{"compound": "stannite Cu2CdSnS4", "space_group": "I-42m", "experimental value": "band gap = 1.29 eV (stannite, direct)", "method": "r2SCAN meta-GGA", "calculated band-gap energy [eV]": 0.3}
{"compound": "SO2", "space_group": "C2/c", "method": "r²SCAN+D3(BJ)", "calculated band-gap energy [eV]": 2.8}
{"compound": "hexagonal La2O3", "system": "-3% uniaxial strain along [11-20]", "experimental value": "unstrained La2O3 (P-3m1): band gap = 5.4 eV (single crystal, optical absorption edge)", "method": "DD-RSH-CAM", "calculated band-gap energy [eV]": 6.4}
{"compound": "ZrTi2Se6", "space_group": "R-3", "system": "+1.5% biaxial strain in the (0001) plane", "method": "r²SCAN+D3(BJ)", "remark": "doubtful: the gap is so narrow that the bands may be crossed or inverted", "calculated band-gap energy [eV]": 0.1}